Simulation summary

Compound & Symmetry & Case & experiment & Functional & Remark & Computed energy band gap [eV] \\
\hline
β-indium monoselenide & P6₃/mmc & +1% uniaxial strain along [11-20] & InSe (P63/mmc): band gap 1.34 eV (as the energy of the lowest free exciton, at 17 K, by optical absorption, on a single crystal) & LDA+SOC & doubtful: the gap is so narrow that the bands may be crossed or inverted & 0.13 \\
orthorhombic dicobalt nitride & Pnnm & +5.4% shear strain between [001] and [100] & - & PBEsol+DMFT & - & 0.00 \\
trigonal diiron silicide & P-3m1 & +2.25% shear strain between [0001] and [11-20] & - & HSE06 & - & 0.00 \\
trigonal RuMoSi₄C₆ & P3m1 & - & - & HSE06 & - & 0.00 \\
trigonal CsLiGeF₆ & P312 & +3% biaxial strain in the (0001) plane, other dimensions held & - & PBEsol & - & 6.08 \\
HgZn4S3Te2 & Imm2 & - & - & DD-r2SCANH & - & 1.41 \\
tetragonal Ba₂OTe & P4/nmm & - & optical gap 2.93 eV (for light polarised perpendicular to c, at an unstated temperature, by optical absorption, on a thin flake of a single crystal) & PBEsol & - & 1.69 \\
rhombohedral silver lithium tin bromide (AgLiSn₂Br₆) & R3 & - & - & DD-RSH-CAM & - & 4.31 \\
trigonal zirconium manganese oxide (ZrMn₂O₆) & P-31m & at 10 GPa & - & PBEsol & not the ground state & 1.04 \\
tetragonal LaBiO₂Br₂ & P4mm & on the lattice of LaBiO2Cl2 & - & HSE06 & - & 3.18 \\
TiO & P-62m & -2.4% biaxial strain in the (10-10) plane, other dimensions held & - & MGGAC & - & 0.00 \\
cubic Ti-Ta-Ru compound TiTa₂Ru & F-43m & at 9 GPa & - & GW (G₀W₀@PBEsol) & - & 0.00 \\
Au6In & C2/m & - & - & r2SCAN+SOC & - & 0.00 \\
LuSc2InN4 & Pmmm & - & - & HSEsol & - & 1.59 \\
monoclinic potassium vanadium bromide (KVBr₆) & C2/m & - & - & HSE06 & - & 1.39 \\
tetragonal Ru-Pt compound RuPt₃ & I4/mmm & on the lattice of RuIr3 & - & r2SCAN+D3(BJ)-ATM & - & 0.00 \\
monoclinic InCl₂Br & C2/m & - & - & MS0 & - & 3.78 \\
rhombohedral CsNCO & R3m & - & - & vdW-DF2 & - & 3.59 \\
tetragonal Au-In-Sn compound Au₂InSn & I-4m2 & - & - & r2SCAN & - & 0.00 \\
FeAl & Imma & +2% biaxial strain in the (001) plane & unstrained FeAl (Pm-3m): band gap 0 eV (metallic, no gap) & WC & - & 0.00 \\
TiNbMoCu & F-43m & - & - & AM05 & - & 0.00 \\
rhombohedral Ga₅P₂As₂Sb & R3m & - & - & HISS & - & 0.95 \\
Ni2SiO4 & Fd-3m & +1.6% biaxial strain in the (110) plane & - & HSE06 & - & 4.53 \\
tetragonal Pb₂SeTe & P4/nmm & - & PbSe0.5Te0.5 (alloy, Fm-3m): band gap 0.3 eV (300 K, optical gap) & HISS & - & 0.89 \\
Fr2MoOI5 & I4mm & -3% uniaxial strain along [110] & - & r2SCANh & not the ground state & 1.62 \\
Mg3CdO4 & C2/m & - & - & PBEsol & - & 2.31 \\
hexagonal scandium gallium silicide (Sc₃Ga₄Si₂) & P-62m & - & - & PBEsol & - & 0.00 \\
tetragonal In₂NBi & P4/nmm & - & - & HSE06 & - & 0.00 \\
rhombohedral Al₇P₃As₃Sb & R3m & on the lattice of Ga7P3As3Sb & - & PBEsol & doubtful: the gap is so narrow that the bands may be crossed or inverted & 0.04 \\
Co2RuSi2 & I4/mmm & -1% biaxial strain in the (001) plane & - & HSE06 & - & 0.00 \\
tetragonal Al-Sc-Zr compound AlScZr₂ & P4mm & - & - & PBEsol & - & 0.00 \\
tetragonal Nb-Cu-Ga compound Nb₄CuGa & I422 & - & - & MS2 & - & 0.00 \\